Computed values

orthorhombic Pb2SSe in #74 was studied in PET-MAD-S 1.6 (machine-learned potential), where its shear modulus (Hill average) equals 24.67 GPa, its Young's modulus (Hill average) equals 63.86 GPa, its highest zone-centre vibration of the computed cell equals 200.1 cm⁻¹, its energy relative to the Pmm2 order equals -3.138 meV/atom, its Poisson's ratio (Hill average) equals 0.294 and its longitudinal speed of sound in a polycrystal equals 3.305 km/s.
Experiment gives Te (P3221) a volume of 33.94 Å³/atom (diffraction). tellurium-I was studied in LDA, where its volume equals 31.0 Å³/atom.
Ga5AlN5P in P3m1 was studied in WC, where its density of states within about 0.4 eV of the Fermi level equals 0.058 states/eV per atom.
When Cs2AgBiBr6 (Fm-3m) is measured, the smallest direct gap is 2.5 eV (film, optical absorption). caesium silver bismuth bromide double perovskite was studied in PBE, where its calculated smallest direct gap equals 2.268 eV.
Within PBE, rutile-type iridium(IV) oxide (biaxially strained by -1.5% in the (001) plane) is found to have a density of states within about 0.2 eV of the Fermi level of 0.463 states/eV per atom.
trigonal NbMoS2Se2 in #156 was studied in SCAN, where its density of states within about 0.2 eV of the Fermi level equals 0.452 states/eV per atom.
monoclinic Si5GeN8 in #9 was studied in PBEsol, where its formation energy equals -1.09 eV/atom.
rhombohedral GeSnN2 in #166 (under 5 GPa) was studied in r²SCAN, where its volume equals 12.6 Å³/atom.